Calculated properties

1. Sr4AuHg3 (Pmm2): DFT (PBEsol) (remark: doubtful: it relaxed to a cell whose proportions differ from the given one's by over 8%) cell volume per atom 31.2 Å³/atom
2. LaYFe2CSi2 (Cm, monoclinic), uniaxially strained by +1.2% along [010]: r2SCAN meta-GGA unit-cell edge length a 10.74 Å, lattice parameter b 4.020 Å, c lattice constant 6.932 Å, ρ 5.827 g cm⁻³, average nearest-neighbor distance ⟨d_NN⟩ 2.175 Å, minimum distance from C to its nearest neighbors 1.779 Å
3. beta-CuGaO2: r2SCAN meta-GGA cell volume per atom 11.8 Å³/atom [experiment: volume 11.90 Å³/atom (293 K, diffraction)]
4. Sc6TeSe (Amm2, orthorhombic), +1% isotropic strain within the (001) plane: DFT (PBEsol) cell volume per atom 21.9 Å³/atom
5. In5Ga2AlN8 (P3m1, trigonal), shear strain of +3.38% between the [1-100] and [11-20] directions: WC calculated energy band gap 0.19 eV
6. NbRu4Al3 (I4/mmm, tetragonal): HSE06 hybrid DFT (remark: doubtful: it includes the strain energy of another functional's geometry) relative energy E_rel (reference: P4/mmm ordering) 18.53 meV/atom
7. Au7Co (Fm-3m, cubic), in the unit cell of Ir7Co: HSE06 hybrid DFT density of states within about 0.2 eV of the Fermi energy 0.254 states/eV per atom, spin polarization around the Fermi energy -6.36 %, C11 458.0 GPa, C12 402.7 GPa, C44 108.7 GPa, maximum local spin moment 2.011 μB
8. C12H12N2Te2 (P-1, triclinic), at a pressure of 4 GPa: r²SCAN+D3(BJ) cell volume per atom 9.4 Å³/atom [experiment: C12H12N2Te2 (P-1) at ambient pressure: volume 11.63 Å³/atom (93 K, diffraction)]
9. C34H42N6NiS4 (P-1, triclinic): r²SCAN+D3(BJ) (remark: without LO-TO splitting) highest phonon wavenumber at q = 0 (without LO–TO splitting) 3229 cm⁻¹
10. Os2CoGe (F-43m): SevenNet-0 (machine-learned potential) lowest ω_opt(Γ) (< 0 if imaginary) -102.6 cm⁻¹
11. MnAl (Pm-3m, cubic): rSCAN density of states within about 0.2 eV of the Fermi energy 0.523 states/eV per atom, average band velocity magnitude at E_F 5.550 10⁵ m/s, spin polarization around the Fermi energy -37.39 %, maximum local spin moment 3.181 μB [experiment: MnAl (τ, P4/mmm): ordered moment 1.94 μB (for Mn)]
12. Ti2CoAg (I4/mmm): DFT-LDA density of states within about 0.2 eV of the Fermi energy 1.256 states/eV per atom, maximum local spin moment 0.000 μB